DFT results

1. orthorhombic germanium(II) selenide, nanosheet, N = 2 layers: rev-vdW-DF2 CBM depth below vacuum 3.73 eV [measured: GeSe (Pnma): electron affinity = 4.27 eV (ionisation energy less the band gap)]
2. lead cadmium selenide (Pb<sub>3</sub>Cd<sub>2</sub>Se<sub>5</sub>) (space group No. 12), (010) surface plane, 12.0 Å slab: PBEsol CBM depth below vacuum 3.79 eV
3. Sn2SiGe3 (space group Cm), (010) surface, 8.4 Å film, hydrogen-capped: PBEsol+D3(BJ) CBM depth below vacuum 3.56 eV
4. InAlPAs(010) surface (space group No. 6), 10.2 Å slab: PBE0@PBE CBM depth below vacuum 3.86 eV
5. rocksalt thallium monobromide(001) surface, 6.8 Å slab: PBE+rVV10L CBM depth below vacuum 2.53 eV
6. SnBiSbTe<sub>4</sub>, nanosheet: PBE CBM depth below vacuum 4.38 eV
7. alpha-PtO2 (space group P-3m1), sheet, 1 layer: LDA CBM depth below vacuum 5.83 eV
8. trigonal Te (space group P3121), (0001) surface, 11.9 Å film: PBEsol CBM depth below vacuum 5.03 eV [measured: Te (hexagonal, P3121): electron affinity = 4.44 eV]
9. Sc2Ge2S5 (space group P-3m1), sheet, 1 layer: HSE03 CBM depth below vacuum 4.87 eV
10. monoclinic RbK5Cl6 (space group C2/m), (010) surface plane, 13.4 Å thick: HSE06@PBE CBM depth below vacuum 1.22 eV
11. moganite (SiO2) (space group C2/c), (001) surface, 10.3 Å film: AM05 CBM depth below vacuum 4.71 eV [measured: SiO2 (amorphous): electron affinity = 0.9 eV (300 K, approximate)]
12. anatase hafnium(IV) oxide(110) surface (space group No. 141), 7.1 Å slab: LDA CBM depth below vacuum 3.05 eV [measured: HfO2 (phase not stated): electron affinity = 2.7 eV]
13. ordered CdSe<sub>0.5</sub>Te<sub>0.5</sub>(100) surface (space group No. 31), 6.7 Å slab: r2SCAN CBM depth below vacuum 3.72 eV
14. CdO (space group F-43m), (110) surface, 10.8 Å film: r2SCAN CBM depth below vacuum 5.26 eV
15. Ga3PAs2 (space group P3m1), (11-20) surface, 5.9 Å film: r²SCAN+D3(BJ) CBM depth below vacuum 4.88 eV
16. w-boron nitride(11-20) surface, 11.5 Å slab: HSE06@PBE CBM depth below vacuum 2.13 eV [measured: BN (cubic, F-43m): electron affinity = -0.3 eV]
17. In2GaAl2P5 (space group R3m), (11-20) surface, 6.0 Å film: PBEsol CBM depth below vacuum 4.94 eV
18. InS (indium(II) sulfide) (space group No. 194), nanosheet, N = 3 layers: HSE06@PBE CBM depth below vacuum 4.58 eV
19. GaAl2N3 (space group Imm2), (010) surface, 14.1 Å film: HSE06@PBE CBM depth below vacuum 2.95 eV
20. epsilon-indium(II) selenide, nanosheet, N = 2 layers: PBE+D3(BJ) CBM depth below vacuum 4.56 eV [measured: InSe (layered, R3m): electron affinity = 4.45 eV (few layers)]
21. MgZnO2 (space group P3m1), (11-20) surface, 6.5 Å film: LDA CBM depth below vacuum 3.94 eV
22. ScBiSb<sub>2</sub>Te<sub>6</sub>, neutral vacant tellurium site (VTe) (site 2 of 6) in a sheet, cell size N<sub>atoms</sub> = 20: HSE06 (remark: doubtful) CBM depth below vacuum 4.73 eV
23. ordered Ga<sub>0.2</sub>Al<sub>0.8</sub>As(100) surface (space group No. 44), 8.1 Å slab: HSE06@PBE CBM depth below vacuum 3.85 eV
24. ZrGeO4 (space group I41/a), (001) surface, 5.3 Å film: PBE CBM depth below vacuum 3.64 eV